HfTiN (Cmmm), (010) surface, 3.8 Å film by PBEsol -> WF 3.30 eV
Mn2FeSn (Ama2), (100) surface, 4.2 Å film by LDA -> WF 4.77 eV
(11-20)-oriented RuAg surface (P-6m2, hexagonal), 4.0 Å thick film by r²SCAN -> WF 4.36 eV
IrSn2 (Fm-3m), (110) surface, 6.7 Å film by PBEsol -> WF 4.56 eV
(10-10)-oriented Zr2HfCN2 surface (P-3m1, trigonal), 5.6 Å thick film by PBEsol -> WF 3.58 eV
Sb2TaNbS8, two-dimensional crystal by r2SCAN+D3(BJ)-ATM -> WF 5.59 eV
MoWNb, (010) surface slab, ~9 Å thick, indexed on the ordered crystal's axes, outermost Mo replaced by Si by revPBE -> WF 4.05 eV
WNbS3Se (Cm, monoclinic), two-dimensional crystal, number of layers: 1 by PBE+D3(BJ) (remark: doubtful) -> WF 5.83 eV
(11-20)-oriented V2CSi surface (R-3m, rhombohedral), 7.2 Å thick film by r²SCAN -> WF 3.94 eV
Sc3CoC4 (Immm), (010) surface, 4.3 Å film by PBEsol -> WF 4.25 eV
(110)-oriented CsCl-type TiRu surface, 4.3 Å thick film by PBEsol -> WF 4.46 eV
(11-20)-oriented BiIn surface (P63/mmc, hexagonal), 4.3 Å thick film by PBE -> WF 4.50 eV
(11-20)-oriented CoPtOSe surface (R3m, rhombohedral), 7.9 Å thick film by PBE -> WF 4.94 eV
(001)-oriented FeSi-type RuSi surface, 7.1 Å thick film by HSE06 -> WF 4.74 eV
C (R-3m), sheet, 2 layers by rev-vdW-DF2 -> WF 4.41 eV [observed: C (epitaxial graphene on buffer layer, P63/mmc): work function = 4.28 eV (monolayer, XPEEM photoemission threshold)]
MnSe2 (Pa-3), (001) surface, 8.7 Å film by LDA (remark: not the ground state) -> WF 4.93 eV
(010)-oriented CuAg2Co surface (C2/m, monoclinic), 8.0 Å thick film by PBEsol -> WF 4.32 eV
Zr2HfSe5Te (Cm, monoclinic), two-dimensional crystal, 2-layer by PBE -> WF 5.12 eV
(11-20)-oriented WC-type NbN surface, 5.9 Å thick film by LDA -> WF 3.88 eV [observed: NbN (phase not stated): work function = 3.92 eV]
(010)-oriented cementite-type Pd3P surface, 11.1 Å thick film by r²SCAN -> WF 4.41 eV
(001)-oriented MnP-type NiGe surface, 11.7 Å thick film by PBE -> WF 4.40 eV
(001)-oriented Al9Nb2Ta surface (Immm, orthorhombic), 5.7 Å thick film by WC -> WF 4.15 eV
(0001)-oriented hcp Ag surface, 4.7 Å thick film by LDA -> WF 4.98 eV [observed: Ag (Fm-3m): work function = 4.74 eV]
(001)-oriented CoReSi2 surface (P21, monoclinic), 4.7 Å thick film by LDA -> WF 4.59 eV